Computed values

1T-SnSe2 (P-3m1), Rh_{Sn}, 1 in 9 | r2SCAN+D3(BJ) | substitution energy: 0.1 eV
ordered LaPd2In0.5Al0.5 (P-3m1), Sn_{In}, 1 in 4 | HSE12 | electronic density of states near the Fermi level (within about 0.4 eV): 0.366 states/eV per atom
K6AsBi (P-6m2), (11-20) surface, 8.9 Å film | HSE06 (remark: doubtful: the gap is so narrow that the bands may be crossed or inverted) | calculated band gap: 0.1 eV
Sn2IrRhCa (P4/nmm) | r2SCAN+rVV10 (remark: doubtful: it includes the strain energy of another functional's geometry) | formation energy: -0.6 eV/atom
CsKIn2F6 (R3) | r2SCAN | vt (polycrystal): 1.416 km/s | Debye temperature (elastic): 176.5 K
PtCu2 (P-3m1), (10-10) surface, 6.9 Å film | PBEsol | electronic density of states near the Fermi level (within about 0.2 eV): 0.591 states/eV per atom
Al6Cu2Mo (P-3m1) | mBEEF | electronic density of states near the Fermi level (within about 0.4 eV): 0.384 states/eV per atom
Sn4CuCo2 (R-3m) | MACE-MPA-0 (machine-learned potential) | polycrystalline shear modulus in the Voigt-Reuss-Hill approximation: 38.07 GPa | polycrystalline Young's modulus (Hill): 100.1 GPa | elastic stiffness coefficient c11: 137.6 GPa | elastic stiffness coefficient c12: 65.57 GPa | elastic stiffness coefficient c13: 63.64 GPa | elastic stiffness coefficient c33: 151.3 GPa
Y3Cu3PdGa4 (Imm2) | PET-MAD-S 1.6 (machine-learned potential) | polycrystalline shear modulus in the Voigt-Reuss-Hill approximation: 44.74 GPa | polycrystalline Young's modulus (Hill): 114.9 GPa | Γ-point frequency of the computational cell's topmost phonon branch: 227.5 cm⁻¹ | ΔH_mix relative to Y3Pd4Ga4 (Immm) and Y3Cu4Ga4 (Immm): -5.471 meV atom⁻¹ | Poisson's ratio (Voigt–Reuss–Hill average): 0.284 | longitudinal wave speed cL in a polycrystal: 4.587 km/s
Al4NPAs2 (Pmm2), neutral Al interstitial, 32-atom cell | PBEsol | electronic density of states near the Fermi level (within about 0.4 eV): 0.148 states/eV per atom
alpha-InCuSe2 | PBE0-1/3 | calculated band gap: 2.1 eV; vs lab value: band gap 1.0 eV (chalcopyrite, direct)
CrIr7 (Fm-3m), Au substituting for Ir (next to 12 Ir), 1 in 28 | HSE06 | electronic density of states near the Fermi level (within about 0.4 eV): 0.577 states/eV per atom | degree of spin polarisation around EF: 17.87 % | largest single-site spin moment (m_max): 3.089 μB
ScPO3 (R3m) | HSE06 | lattice parameter a: 5.636 Å | c lattice constant: 7.786 Å | crystal density: 2.882 g cm⁻³ | average nearest-neighbor distance ⟨dNN⟩: 1.713 Å | average distance between P and its 3 nearest neighbours: 1.635 Å
PtNb (P4/mmm) | r2SCAN | lattice parameter a: 2.804 Å | c lattice constant: 4.111 Å
PtMo12Si3 (Pmmm), V_{Mo}^{×} (site 4 of 5), 32-atom cell | SOGGA11 | electronic density of states near the Fermi level (within about 0.4 eV): 0.649 states/eV per atom
In8RhLa2 (P4/mmm), Ag_{In} (site 2 of 3), 12.5% Ag | PBEsol+SOC (remark: doubtful: the average over energy may be far from the value at the Fermi level itself, and can even change the other way) | electronic density of states near the Fermi level (within about 0.4 eV): 0.457 states/eV per atom
ordered Hg0.4Zn0.6S0.8Se0.2 (I-4m2) | B1WC | calculated largest energy gap near the Fermi level: 1.466 eV | calculated energy separation between the highest filled and lowest empty states: 1.466 eV
HoOF (R-3m) | PBEsol | formation energy: -3.8 eV/atom; vs lab value: formation enthalpy -1220 kJ/mol, or -4.21 eV/atom (powder, 298 K, oxide melt drop solution calorimetry)
L12 Rh3Ti, Y_{Ti}, 12.5% Y | r2SCAN+rVV10 | electronic density of states near the Fermi level (within about 0.4 eV): 0.844 states/eV per atom
Mg2SrP2 (P-3m1), (11-20) surface, 8.6 Å film | HSE12s | calculated minimum direct band gap: 2.190 eV
Bi2Ti (Fddd), (100) surface, 5.7 Å film | HSE06 | electron work function: 4.4 eV
MgCe2Cu2 (P4/mbm), Ag substituting for Mg, 1 in 6 | PBEsol | electronic density of states near the Fermi level (within about 0.4 eV): 3.535 states/eV per atom | degree of spin polarisation around EF: 24.22 % | largest single-site spin moment (m_max): 0.307 μB
Fr5AuBr4 (I4/mmm) | PBEsol (remark: without LO-TO splitting) | ω_max(Γ): 85 cm⁻¹
AlCuIrRu (P4mm) | vdW-DF3-opt1 | calculated band gap: 0.0 eV